DFT results

We ran PBE+D3(BJ) on TiSSe (space group P-3m1) and found that its bulk modulus B_0 is 45 GPa.
When SrSi2 (space group P4132) is calculated with r²SCAN, the bulk modulus B_0 is 63 GPa. When it is measured, the bulk modulus is 50.3 GPa (SrSi2 type).
We ran PET-MAD-S 1.6 (machine-learned potential) on InGaAl4N6 (space group Cm) and found that its bulk modulus B_0 is 189 GPa.
When Ti3InN4 (space group Pm-3m) is calculated with GGA-PBEsol, the bulk modulus B_0 is 259 GPa.
We ran GGA-PBEsol on MnCdC2O6 (space group R-3) (on the lattice of MnFeC2O6) and found that its bulk modulus B_0 is 167 GPa.
When wurtzite mercury sulfide (space group P63mc) is calculated with GGA-PBE, the bulk modulus B_0 is 50 GPa. As measured, HgS (P3221) has a bulk modulus of 19.4 GPa (powder, high-pressure X-ray diffraction to 20 GPa).
We ran SevenNet-l3i5 (machine-learned potential) on ordered Ge1.5Si1.5N4 (space group C2) and found that its bulk modulus B_0 is 211 GPa.
We ran DFT-LDA on Zn4HgS5 (space group I-4m2) and found that its bulk modulus B_0 is 83 GPa.
When GeSi13 (space group R3) is calculated with PET-OMAD-S (machine-learned potential), the bulk modulus B_0 is 86 GPa.
We ran GFN1-xTB (tight binding) on ordered AlP0.5As0.5 (space group R3m) (on the lattice of Ga2PAs) and found that its bulk modulus B_0 is 46 GPa.
When In2GaAl3P6 (space group Cm) is calculated with MACE-MPA-0 (machine-learned potential), the bulk modulus B_0 is 85 GPa.
When ordered In0.25Ga0.75N (space group Pm-3m) is calculated with GGA-PBE, the bulk modulus B_0 is 186 GPa.
When Fe2PtNi (space group I4/mmm) is calculated with EAM (force field), the bulk modulus B_0 is 173 GPa.
We ran PET-MAD-S 1.6 (machine-learned potential) on In3AlSbN3 (space group Pmm2) and found that its bulk modulus B_0 is 102 GPa.
We ran GGA-PBE on AlGa2N3 (space group P-3m1) (on the lattice of AlSc2N3) and found that its bulk modulus B_0 is 123 GPa.
We ran PET-MAD-S 1.6 (machine-learned potential) on ordered HfS1.75Se0.25 (space group R3m) and found that its bulk modulus B_0 is 47 GPa.
We ran PET-OMat-S (machine-learned potential) on CuNiCl4 (space group Cmmm) (remark: doubtful: it relaxed to a cell whose proportions differ from the given one's by over 8%) and found that its bulk modulus B_0 is 20 GPa.
When CdZn3F8 (space group C2/m) is calculated with GGA-PBEsol, the bulk modulus B_0 is 98 GPa.
When CuTaO3 (space group R-3c) is calculated with GGA-PBE, the bulk modulus B_0 is 208 GPa.
When Na3LiI4 (space group R-3m) is calculated with PET-MAD-S 1.6 (machine-learned potential), the bulk modulus B_0 is 19 GPa.
We ran DFT-LDA on Cs4WTeO6 (space group P3) and found that its bulk modulus B_0 is 27 GPa.
We ran PET-OMat-S (machine-learned potential) on YSc6GaN8 (space group C2/m) and found that its bulk modulus B_0 is 185 GPa.
When Sr2PbTiO6 (space group P4/mmm) is calculated with GGA-PBEsol, the bulk modulus B_0 is 148 GPa.
We ran PET-OMat-S (machine-learned potential) on ZrWSi4 (space group F222) and found that its bulk modulus B_0 is 162 GPa.